DFT results

We ran r2SCAN+U on a neutral Mn vacancy (V_Mn) in Mn₅Sr₅O₁₃ in P4/m and found that its ΔM_tot per vacancy is 3 μ_B.
When the (010) surface of Ca5LaPd6 in Cmmm is calculated with r²SCAN, the r2SCAN-calculated hydrogen adsorption energy ΔE_H is -0.50 eV, the r2SCAN Ead(CO) is -1.18 eV and the ΔE(H*) − ΔE(CO*) computed with r2SCAN is 0.67 eV.
When interstitial Co in Hf2B3 in Cmcm is calculated with r²SCAN (remark: with one B atom pushed out of its site, with the framework broken), the Eb of one added Co atom is -4.73 eV.
When PtSi₃P₂ in P1 is calculated with r²SCAN, the theoretical bandgap is 0.7 eV.
When Bi₂YO₄Br in P4/mmm is calculated with r²SCAN, the V/N is 17 A^3/atom. Experimentally, it has a volume of 17.10 Å³/atom (diffraction).
We ran r2SCAN+rVV10 on Ga₂Ta₃N in P4₁32 and found that its crystallographic density Dx is 13.71 g/cc, its energy relative to the most stable decomposition products is 48 meV atom⁻¹, its E_coh per atom is 6.64 eV/atom and its N(EF) is 0.26 per eV per atom.
We ran r²SCAN on Sc₂SbTe in P6₃/mmc and found that its B0 is 69 GPa.
We ran r²SCAN on the (001) face of Fe₆GeSi in P4/mmm and found that its surface formation energy is 2.0 J/m2.
When the (001) face of AgTc₂Zr₃ in P4/mmm is calculated with r²SCAN, the r2SCAN-calculated fluorine adsorption energy ΔE_F is -2.595 eV.
We ran r²SCAN on GaIn₇O₁₂ in C2/c and found that its V/N is 13 A^3/atom.
When AgPS in Pnma is calculated with r2SCAN+rVV10, the total magnetic moment per atom is 0.0 Bohr magnetons per atom.
We ran r²SCAN on the (121) surface of RuRh4 in I4/m and found that its surface formation energy is 2.3 J/m2.
We ran r2SCAN+rVV10 on the (102̄) face of Ag₄TeSe₂ in P1 (remark: may be polar) and found that its surface formation energy is 0.5 J/m2.
We ran a hybrid's calculation of manganese's light (HSE06 ΔSCF on r2SCAN+U's structure, scaled to measurement) on CaTeO₃ in P2₁ and found that its Mn²⁺ emission energy is 1.674 eV.
When SnPd₃Sc in Cmcm is calculated with r²SCAN, the ΔEf is -0.8 eV/atom.
We ran r²SCAN on the (101̄0) face of RuNi₃Sc₂ in P6₃/mmc (remark: on (10−10), with the saddle 0.88 eV below the gas) and found that its activation barrier Ea for dissociative adsorption of H₂S(g) calculated with the r2SCAN functional is 0.00 eV.
When CrSc₁₆Mg₇O₃₂ in P4̄3m is calculated with r²SCAN (remark: the magnetic order is undecided), the largest local moment is 3.07 μ_B, the volume magnetization μ0M is 0.07 T and the FM stabilisation energy against the most favourable competing order is 0.0 meV per magnetic atom.
We ran r2SCAN+rVV10 on In₄Ni₈Ca₃ in P6₃mc and found that its elongation of the equilibrium morphology is 1.09, its degree of flatness of the equilibrium particle shape is 1, its Wulff area ratio A_{hkl}/A_total for the dominant form is 43 %, its average surface energy of the equilibrium crystal shape is 1.40 J/m2, its formation energy of a 5-nanometer particle is -0.082 eV/atom and its equilibrium crystal shape (ECS) sphericity Ψ is 0.96.
When Nb₆Mg₃O₁₁ in P3̄m1 is calculated with HSE06, the theoretical minimum vertical gap between the valence and conduction bands is 1.69 eV.
We ran HSE06 on CsAgO in I4/mmm and found that its theoretical bandgap is 2.8 eV.
We ran r²SCAN on Fe₂Sr₃TeO₉ in P3̄m1 and found that its total magnetic moment per atom is 0.0 Bohr magnetons per atom.
We ran the study of a magnetic slab (r2SCAN) on InV2O5 in Cmcm and found that its theoretical surface band gap in one spin channel of a magnetic metal is 3.52 eV.
When VOCl in Pmmn is calculated with r²SCAN, the theoretical minimum vertical gap between the valence and conduction bands is 0.95 eV. Experiment gives VOCl (Pmmn) a band gap of 2.0 eV (orthorhombic layered oxyhalide (FeOCl type), optical absorption).
When defect chalcopyrite Al₂CdSe₄ in I4̄ is calculated with r2SCAN for the defects, against the other code's G0W0 band edges, the p-type pinning level above the G0W0 valence band edge is 1.53 eV and the n-type Fermi-level limit below the G₀W₀ conduction band edge is -0.11 eV.